Crystal & Space group & Case & Theory & Remark & Result & lab value \\
\hline
Ba2Pt6GaGe & #166 & Ge_Pt×, 30-atom cell & HISS & - & density of states within about 0.4 eV of the Fermi level 0.301 states/eV per atom & - \\
Nb2WMo2S10 & #8 & 2D form, 1 layer & r2SCAN+D3(BJ) & - & formation energy -1.0 eV per atom & - \\
Ba8Au2P & #12 & - & hybrid DFT (HSE06) & - & calculated band gap 0.0 eV & - \\
TaMo3S4Se4 & #1 & Te_Se (site 3 of 4), 1 in 8 & r2SCAN+rVV10 & - & substitution energy 0.7 eV & - \\
Rb2CuF5 & #123 & - & DFT-LDA & - & largest spin moment on one atom 0.000 μB & - \\
Cd8Mg2SeSTe8 & #1 & - & hybrid DFT (HSE06) & - & volume 33 Å³ per atom & - \\
Cr6InSi & #200 & V_In×, 32-atom cell, from the pure elements & PET-OMat-S (machine-learned potential) & - & formation energy 1.5 eV & - \\
K3BiAs6Se12 & #147 & K_i×, 44-atom cell, from the pure elements & MS0 & doubtful: it includes the strain energy of another functional's geometry & formation energy -0.1 eV & - \\
Sr2AuIn3 & #8 & V_Au×, 24-atom cell & HSEsol & - & density of states within about 0.4 eV of the Fermi level 0.391 states/eV per atom & - \\
TaWSe3Te & Imm2 & neutral Cu interstitial, 24-atom cell, from the pure elements & r2SCAN+SOC & doubtful: it includes the strain energy of another functional's geometry & formation energy 0.2 eV & - \\
Sc2TiRu3Si3 & Amm2 & (010) surface, 5.8 Å film & hybrid DFT (HSE06) & - & calculated band gap 0.0 eV & - \\
PbSn2S2Se & Cmc21 & (001) surface, 8.8 Å film & hybrid DFT (HSE06) & - & calculated smallest direct gap 1.409 eV & - \\
Sc5SbTe4 & I4/m & - & r2SCAN+rVV10 & - & density of states within about 0.2 eV of the Fermi level 0.671 states/eV per atom & - \\
SnS & I4/m & - & hybrid DFT (HSE06) & - & calculated smallest direct gap 2.165 eV & SnS (α, orthorhombic): smallest direct gap 1.3 eV \\
Y8SiBi3Te4 & #166 & V_Te× (site 1 of 2), 32-atom cell, from the pure elements & DFT (r2SCAN) & - & formation energy 4.3 eV & - \\
PNO & #145 & As_P, 1 in 18 & hybrid DFT (HSE06) & - & lattice constant a 4.751 Å; lattice constant c 5.249 Å; mean distance from the doped site to its 4 nearest neighbours 1.708 Å; change in volume per atom 0.893 % & - \\
TiNi5 & #216 & - & hybrid DFT (HSE06) & - & density of states within about 0.4 eV of the Fermi level 0.571 states/eV per atom; shear modulus (Hill average) 97.88 GPa; Young's modulus (Hill average) 253.9 GPa; elastic constant C11 328.6 GPa; elastic constant C12 148.6 GPa; elastic constant C44 103.5 GPa & - \\
MgCu2TiS4 & #82 & - & RS-DDH & - & calculated band gap 1.8 eV & - \\
Sc2CoGa & - & slab model of the (110) surface, about 9 Å thick, with Al for the outermost Ga & hybrid DFT (HSE06) & - & calculated band gap 0.0 eV & - \\
cotunnite PbCl2 & - & - & hybrid DFT (HSE06) & - & lattice constant a 7.950 Å; lattice constant b 4.186 Å; lattice constant c 10.22 Å; density 5.431 g/cm³; mean distance to the nearest neighbour 2.839 Å; shortest distance between two atoms 2.825 Å & a = 7.608, b = 4.525, c = 9.03 Å (diffraction, on the paper's own axes), density 5.85 g/cm³ (specific gravity) \\
Mg5Ag4Zn & #123 & V_Mg× (site 3 of 3), 40-atom cell & DFT (PBEsol) & - & density of states within about 0.4 eV of the Fermi level 0.287 states/eV per atom & - \\
FePd3 & #139 & (100)-oriented surface, 3.8 Å film & PBEsol+DMFT & - & largest lasting moment of a d shell in the paramagnet 3.111 μB; largest instantaneous moment of a d shell 3.198 μB & - \\
VPt3 & #221 & W_Pt, 1 in 24 & DFT (PBEsol) & doubtful & net spin moment of the cell 8.98 μB & - \\
Ca4IrCu & C2/c & (001) surface, 8.0 Å film & optB88-vdW & doubtful: it includes the strain energy of another functional's geometry & surface energy 0.8 J/m² & - \\